Calculated properties

[PBE+U] spinel V2MnO4: Mn spin moment = 4.06 μB, V spin moment = 1.52 μB; vs experiment: ordered moment 4.2 μB (for Mn, roughly, at 5 K, by neutron diffraction, on a powder), ordered moment 1.3 μB (for V, roughly, at 5 K, by neutron diffraction, on a powder)
[PBEsol] BeBr2 [Ibam]: ΔHf = -1.01 eV per atom; vs experiment: formation enthalpy -88.4 kcal/mol (298 K)
[r²SCAN0] Ti3Na2O7 [P2_1/m]: a-axis length = 8.512 Å, b = 3.761 Å, unit cell dimension c = 9.076 Å, ∠(a, c) = 101.71 deg
[HSE06] Cr2CdS4 thiospinel: theoretical smallest direct band-gap energy Eg,dir = 2.12 eV
[r²SCANh] Ni3V2O8 [Cmce]: modulus of elasticity in shear (isotropic) = 74.0 GPa, Young's modulus (isotropic average) = 190 GPa, isotropic Poisson's ratio = 0.286, C11 = 236 GPa, C12 = 98.4 GPa, C13 = 95.9 GPa
[LDA] hcp Zn [P6_3/mmc]: a-axis length = 2.585 Å, unit cell dimension c = 4.656 Å; vs experiment: a = 2.67 Å (hP2)
[r²SCAN+rVV10] InYO3 [P6_3cm]: volume = 13.9 A^3/atom; vs experiment: volume 13.86 Å³/atom (diffraction)
[PBE0] wurtzite ZnS [P63mc], on the r2SCAN structure: theoretical Eg = 4.11 eV; vs experiment: band gap 3.91 eV (2H, 2 K, gap at Gamma)
[B3LYP] fcc Ca: volume = 43.4 A^3/atom; vs experiment: volume 43.93 Å³/atom (298 K, diffraction)
[optB86b-vdW] NdTe2 [P4/nmm]: volume = 30.4 A^3/atom; vs experiment: volume 29.30 Å³/atom (diffraction)
[r²SCAN0] Sn3HgCs2Se8 [P2_12_12_1]: theoretical smallest direct band-gap energy Eg,dir = 3.02 eV; vs experiment: band gap 1.96 eV (orthorhombic)
[rVV10] InTlP2Se6 [P-1]: volume = 27.4 A^3/atom; vs experiment: volume 26.06 Å³/atom (175 K, diffraction)
[revTPSS] monoclinic VAg3O4: volume = 14.2 A^3/atom; vs experiment: volume 14.58 Å³/atom (100 K, diffraction)
[BLYP] AuSrSi3 [I4mm]: volume = 21.1 A^3/atom
[LAK] L12 AlZr3 (remark: in its own antiferromagnetic order): net magnetic moment μ = 0.00 μB/atom
[B3LYP] zinc blende InAs, using the r2SCAN-rVV10 relaxed structure: theoretical Eg = 0.52 eV; vs experiment: band gap 0.42 eV (zinc blende)
[r²SCAN+D4] La5Ge3 [P6_3/mcm]: ΔHf = -0.81 eV per atom
[PBE] α-GeTe [R3m]: a-axis length = 4.226 Å, unit cell dimension c = 10.923 Å; vs experiment: a = 4.17, c = 10.66 Å (rhombohedral)
[r²SCAN+D3] hcp Hf [P63/mmc]: modulus of elasticity in shear (isotropic) = 63.1 GPa, Young's modulus (isotropic average) = 159 GPa, isotropic Poisson's ratio = 0.264, C11 = 196 GPa, C12 = 73.5 GPa, C13 = 66.5 GPa; vs experiment: shear modulus 54.7 GPa (298 K, ultrasonic interferometry), Young's modulus 142.9 GPa (Voigt-Reuss-Hill average from elastic constants), Poisson's ratio 0.289 (hcp), C11 181 GPa (hcp, single crystal), C12 77.2 GPa (hcp, single crystal, 298 K, contains 4.1 mass% Zr), C13 66.1 GPa (α, hcp, single crystal, 298 K, adiabatic)
[G₀W₀@HSE06] HgSb4S8 [C2/c], on the r2SCAN+rVV10 structure: theoretical Eg = 1.90 eV; vs experiment: band gap 1.68 eV (powder, diffuse reflectance absorption edge)
[r²SCANh] cubic perovskite CoKF3: ΔHf = -2.79 eV per atom
[revPBE+D3] rock salt LaTe [Fm-3m]: B0 = 62 GPa; vs experiment: bulk modulus 60.6 GPa
[PBEsol] Ni2Si [Pnma]: C33 = 359 GPa, C44 = 61.2 GPa, C66 = 72.1 GPa
[PET-MAD (a learned potential that was trained on r²SCAN), at its own relaxed structure and not DFT's] IrGe [Pnma]: ΔHf = -0.33 eV per atom; vs experiment: formation enthalpy -66.21 kJ/mol (direct synthesis calorimetry)
[B3LYP] Mn5Si3-type Y5Si3: ΔHf = -0.76 eV per atom
[LDA] In2CdS4 [Fd-3m]: ΔHf = -0.65 eV per atom
[SCAN] Ga3Ce3Ge2O10S3 [P-62c] (remark: in its own antiferromagnetic order): net magnetic moment μ = 0.00 μB/atom
[r²SCAN0] Ag2KSbS3 [P-1], using the r²SCAN-relaxed structure: theoretical Eg = 3.47 eV
[rVV10] Ga3Fe [P4_2/mnm]: volume = 16.5 A^3/atom; vs experiment: volume 16.07 Å³/atom (diffraction)
[r2SCAN] PtHg [P4/mmm]: vL = 3.35 km/s, shear-wave speed = 1.37 km/s, T_Debye = 177 K; vs experiment: PtHg (tetragonally distorted cubic, P4/mmm): Debye temperature 206 K (from recoil-free fraction, two-phase PtHg + Hg2Pt sample, 199Hg Mössbauer spectroscopy)
[r2SCAN] orthorhombic ZnSiN2 [Pna2_1]: cohesion energy = 4.88 eV per atom
[PBE] TiOBr [Pmmn] (remark: it relaxed far from the starting structure): a-axis length = 3.394 Å, b = 4.101 Å, unit cell dimension c = 9.122 Å; vs experiment: a = 3.487, b = 3.787, c = 8.529 Å (diffraction, on the paper's own axes)